Simulation summary

monoclinic Co1 Fe2 Ge1 (C2/m) / DFT-r2SCAN / V/N: 12 Å^3/atom
tetragonal Ir1 Mo1 Nb2 Ru4 (P4/mmm) / DFT-PBEsol / D(E) averaged from about 0.2 eV below to about 0.2 eV above E_F: 1.057 states/eV per atom / G_H: 127.3 GPa / Hill Young's modulus E_H: 333.6 GPa / C11: 403.4 GPa / C12: 241.9 GPa / C13: 230.0 GPa
cubic Nb1 S4 Tl3 (I-43m) / DFT-r2SCAN / lowest optical phonon frequency at Γ (imaginary shown as negative): 25.73 cm-1 / average high-frequency dielectric constant: 6.408 / mean long-wavelength refractive index: 2.531 / birefringence (n_e − n_o): 0.000
Al2In2PAsSb2 (Cm), -1.5% uniaxial strain along [100] / r2SCAN+SOC / V/N: 28 Å^3/atom
ZnMgS2 (P4/mmm) / DFT-PBEsol / formation energy: -1.0 eV per atom
hexagonal Cs1 Na1 Te1 (P-6m2) / DFT-HSE06 / lowest optical phonon frequency at Γ (imaginary shown as negative): 46.29 cm-1
monoclinic S8 Sn1 Ti2 Zr1 (P2/m), (001) biaxial strain, ε = +0.75% / r2SCAN+D3(BJ) / lowest optical phonon frequency at Γ (imaginary shown as negative): -82.08 cm-1
tetragonal In1 Ni1 Pd1 (P4/nmm), cell parameters taken from PdNiGe / r2SCAN-L / D(E) averaged from about 0.2 eV below to about 0.2 eV above E_F: 0.523 states/eV per atom
Ag2InGaTe4 (I-4), at 8 GPa / rev-vdW-DF2 (remark: doubtful: the pseudopotential, basis or grid may have caused an error; without LO-TO splitting) / maximum zone-center phonon frequency (no LO-TO splitting): 221 cm-1
rhombohedral Pb3 Se4 Sn2 Te1 (R3m) / DFT (LDA) (remark: doubtful: it includes the strain energy of another functional's geometry) / formation energy: -0.4 eV per atom
1T-PtS2, (10-10) plane strained biaxially by +3%, remaining dimensions unchanged / r2SCAN+D3(BJ) / lowest optical phonon frequency at Γ (imaginary shown as negative): 291.3 cm-1
tetragonal C3 Hf2 Ta1 (I4/mmm) / DFT-HSE06 / lowest optical phonon frequency at Γ (imaginary shown as negative): 143.2 cm-1
orthorhombic Al1 As3 Ga3 Sb1 (Amm2) / mBJ / reciprocal of the direction-averaged inverse hole effective mass: 0.197 mₑ
monoclinic B1 In4 N1 P4 (Cm) / DFT-HSE06 / mean nearest-neighbour distance of In: 2.381 Å
cubic Ca1 Ga1 Sr1 Zn1 (F-43m) / DFT (LDA) / V/N: 25 Å^3/atom
SiGe (R-3m), +2% biaxial strain in the (11-20) plane / DFT (LDA) (remark: doubtful: the gap is so narrow that the bands may be crossed or inverted) / calculated electronic band gap: 0.1 eV [measured: Si0.5Ge0.5 (alloy, amorphous): optical gap = 1.43 eV (film, hydrogenated a-Si,Ge:H, about 50 at.% Ge, magnetron sputtered, Tauc plot)]
tetragonal As1 Co4 Ni4 P3 (I4mm) / WC / D(E) averaged from about 0.4 eV below to about 0.4 eV above E_F: 0.415 states/eV per atom
orthorhombic Al1 Ni5 (Cmmm) / DFT-r2SCAN / D(E) averaged from about 0.2 eV below to about 0.2 eV above E_F: 0.751 states/eV per atom / spin polarization P close to the Fermi level: -51.88 % / max. atomic spin moment m_s: 0.527 μ_B
rhombohedral Ba1 La2 O6 Sn1 (R3), cell parameters taken from SrLa2SnO6 / HSEsol+SOC / calculated minimum direct band gap: 5.478 eV
trigonal Mg1 O6 Zn5 (P-3m1) / DFT-r2SCAN (remark: without LO-TO splitting) / maximum zone-center phonon frequency (no LO-TO splitting): 618 cm-1
monoclinic Hf5 In1 Pt4 (C2/m) / HSEsol / V/N: 21 Å^3/atom
rhombohedral Cd1 F6 Si1 (R-3) / DFT-HSE06 / calculated minimum direct band gap: 7.748 eV / reciprocal of the direction-averaged inverse hole effective mass: 2.603 mₑ
ZrPdAl (P63/mmc) / r2SCAN+rVV10 / D(E) averaged from about 0.2 eV below to about 0.2 eV above E_F: 0.441 states/eV per atom
Y2Mn4SnSi3 (Amm2) / DFT-HSE06 / net magnetization: 1.6 μ_B/atom
MgCd3Se4 (P-43m) / DFT-HSE06 / calculated minimum direct band gap: 2.036 eV
orthorhombic Au5 Cr1 (Pmmm) / AM05 (remark: doubtful: it includes the strain energy of another functional's geometry) / formation energy: 0.1 eV per atom
tetragonal Cd1 La1 Mg4 (P4/mmm) / MACE-MPA-0 (machine-learned potential) / bulk modulus: 36 GPa
YO2 (P-1) / PET-OMAD-S (machine-learned potential) / V/N: 13 Å^3/atom [measured: YO2 (P21/c): volume = 17.16 Å³/atom (diffraction)]
ScGaAl2N4 (Cmmm), +1.2% uniaxial strain along [100] / PBE0 / calculated minimum direct band gap: 4.256 eV
monoclinic S2 Se1 Te1 Zr2 (Cm) / r2SCAN+D3(BJ) / V/N: 25 Å^3/atom
monoclinic Hg2 S1 Se3 Te2 (Cm), (001) plane strained biaxially by +1.5%, remaining dimensions unchanged / rVV10 (remark: without LO-TO splitting) / maximum zone-center phonon frequency (no LO-TO splitting): 270 cm-1
CdZn4Se4Te (Imm2) / DFT-PBEsol (remark: doubtful) / static dielectric constant: 11